Computed values

Ag₂MnOF₄ (space group #83)
functional: r2SCAN+U
net moment: 0.00 μB per atom

Ag₃CoF₆ (space group #12)
functional: r2SCAN+U
volume: 15.0 Å³ per atom

BaMnSnP₂ (space group #63)
functional: r²SCAN
net moment: 0.00 μB per atom

LaOsSi₃ (space group #107)
functional: r²SCAN
density: 7.48 g/cm³
cohesive energy: 5.88 eV/atom
states at Fermi level: 0.37 per eV per atom

PbCO₃ (space group #160)
functional: r²SCAN
net moment: 0.00 μB per atom

KVN2 (space group Cmce)
functional: r²SCAN
net moment: 0.00 μB per atom

ZnMnO₂ (space group #8)
functional: r2SCAN+U
energy of formation: -1.82 eV per atom

perovskite KCuF₃ (space group #140)
functional: HSE06+D3
computed least direct gap: 4.51 eV
density: 3.99 g/cm³

Li4Mg3O5 (space group R-3m)
functional: r²SCAN
electronic permittivity by r2SCAN: 2.91

SeBr₂ (space group #34)
functional: r2SCAN+D4
net moment: 0.00 μB per atom

CeIrIn5 (space group P4/mmm)
functional: r²SCAN
volume: 23.7 Å³ per atom

scheelite-type BiAsO₄
functional: HSE
computed least direct gap: 4.57 eV

NaV₂O₄ (space group #12)
functional: r2SCAN+U
remark: the magnetic order is undecided
largest atomic moment: 1.42 μB
magnetisation: 0.42 T
lead of parallel spins over the best other order: 0.0 meV per magnetic atom

CsAu₂TaTe₄ (space group #3)
functional: HSE
computed band gap: 1.25 eV

ZrFeIr₃Pt (space group #139)
functional: r²SCAN
net moment: 0.00 μB per atom

Pb₃(PF₆)F₅ (space group #12)
functional: r2SCAN+rVV10
density: 6.92 g/cm³
energy above competing phases: 12 meV/atom
cohesive energy: 4.23 eV/atom

Be₂TcN₃ (space group #8), no spin
functional: r²SCAN
volume: 8.8 Å³ per atom

rhombohedral Bi₂Te₃ (space group #166), start: HSE06
functional: GW (G₀W₀@HSE06)
computed band gap: 0.93 eV
experiment: band gap = 0.15 eV (300 K)

PdCuSn (space group #194)
functional: r²SCAN
energy of formation: -0.18 eV per atom

BaCrPa₂CN₄ (space group #71)
functional: r²SCAN
density: 9.27 g/cm³
cohesive energy: 6.25 eV/atom
states at Fermi level: 0.148 per eV per atom

CsNaLa₂O₄ (space group #6)
functional: r2SCAN+rVV10
density: 5.17 g/cm³
energy above competing phases: 91 meV/atom
cohesive energy: 5.53 eV/atom

LiHg2TiF6 (space group P-1)
functional: r2SCAN+U
computed least direct gap: 1.96 eV

rock-salt BaS (space group Fm-3m)
functional: HSE
computed band gap: 3.14 eV
experiment: band gap = 3.81 eV (an indirect gap, at an unstated temperature)

Cs₃SbF₆ (space group #225)
functional: GGA-PBE
density: 4.04 g/cm³
energy above competing phases: 57 meV/atom
cohesive energy: 3.75 eV/atom

NO₂I (space group #11)
functional: HSE
computed band gap: 2.87 eV

Ti2TaMo (space group F-43m), no spin
functional: r2SCAN+rVV10
volume: 16.6 Å³ per atom

LaRhSi (space group #129)
functional: r2SCAN+rVV10
density: 7.12 g/cm³
states at Fermi level: 0.582 per eV per atom

Cs₂NiPdF₆ (space group #123)
functional: r2SCAN+U
volume: 15.7 Å³ per atom

Na₂CaSnSe₄ (space group #10)
functional: r2SCAN+rVV10
computed band gap: 0.12 eV

K₂AgI (space group #166)
functional: r2SCAN+rVV10
volume: 41.6 Å³ per atom

Ta₃Ni₅Ga₆ (space group #156), no spin
functional: r2SCAN+rVV10
volume: 14.7 Å³ per atom

CaMgU₂O₈ (space group #12)
functional: r²SCAN
density: 6.82 g/cm³
energy above competing phases: 39 meV/atom
cohesive energy: 6.43 eV/atom